3C-GaP
functional: PBE+D3
calculated bandgap energy: 1.60 eV
measured: band gap = 2.24 eV (300 K)

antifluorite Li$_{2}$Te, at p = 0.5 GPa
functional: HSE06@PBE
calculated bandgap energy: 3.11 eV

K2MgHfO4 (space group C2/m)
functional: revPBE
calculated bandgap energy: 3.91 eV

In$_{2}$GaAs$_{3}$ (space group No. 156)
functional: DFT-LDA
calculated bandgap energy: 0.00 eV

Ni$_{2}$CoRuSi$_{8}$ (space group No. 10), at p = 7.5 GPa
functional: GGA-PBE
calculated bandgap energy: 0.00 eV

AlBN$_{2}$ (space group No. 38)
functional: r2SCAN+rVV10
calculated bandgap energy: 3.02 eV

PdSe$_{2}$ (space group No. 205)
functional: WC
calculated bandgap energy: 0.00 eV
measured: PdSe2 (layered pentagonal, Pbca): band gap = 0.5 eV (optical transmission and reflection)

CdS (space group P63/mmc), +1% biaxial strain in the (11-20) plane
functional: HSE06@PBE
calculated bandgap energy: 1.29 eV
measured: unstrained CdS (P63mc): band gap = 2.4 eV (295 K)